Compound  Symmetry  System  Method  Volume [Å^3/atom]  lab value
NiCuCaP2  I-4m2, #119  -  hybrid DFT (HSE06)  15  -
orthorhombic tridymite (SiO2)  C2221  -  AM05  14  volume 15.08 Å³/atom (diffraction)
Sn9Si  R3m  +2% biaxial strain in the (0001) plane  DFT (LDA)  34  -
BiSnIn2Ni  P3m1, #156  -  hybrid DFT (HSE06)  25  -
Ir3Mg  Imm2, #44  -  MACE-MPA-0 (machine-learned potential)  15  -
Mg2Ca2PAsI2  P2/m, #10  -  PET-MAD-S 1.6+D3(BJ) (machine-learned potential)  27  -
AlIn3Sb2As2  R3m, #160  -1.2% (0001) biaxial strain  DFT (r2SCAN)  30  -
CuScSi  P63/mmc, #194  -1.6% (0001) biaxial strain  rSCAN  16  -
RuNb2  C2/m, #12  -  MACE-MPA-0 (machine-learned potential)  17  -
In2Ga2NAs3  Cm  -  PET-OMAD-S (machine-learned potential)  22  -
TaW2Ga  P4/mmm  -  r²SCAN+rVV10  16  -
NbLuO4  P2/c, #13  -  DFT (r2SCAN)  12  -
ordered W0.75Mo0.25Si2  P4/mmm, #123  -  PET-OMAD-S (machine-learned potential)  13  -
Ba2LaTaO6  C2/m  at 10 GPa  PET-MAD-S 1.6 (machine-learned potential)  15  -
ordered AlP0.5As0.5  R-3m, #166  +2.4% (0001) biaxial strain  DFT (LDA)  17  -
Sr2H3Br  P-3m1, #164  -  r²SCAN+D3(BJ)  18  -
half-Heusler PdYSb  -  -  TPSS  24  -
SnGe5N8  Pm  -  DFT (LDA)  13  -
Pd2Pt  Cmcm, #63  -  WC  15  -
In6P4AsSb  P3m1, #156  -  hybrid DFT (HSE06)  28  -
kesterite ZnAg2SiS4  -  -  PET-OMat-S (machine-learned potential)  21  -
YNaSTe  Cmmm  -  DFT (LDA)  25  -
In2NaKBr4  P2/m, #10  -  hybrid DFT (HSE06)  35  -
Nb2VC2  Immm, #71  -  r²SCAN+SOC  12  -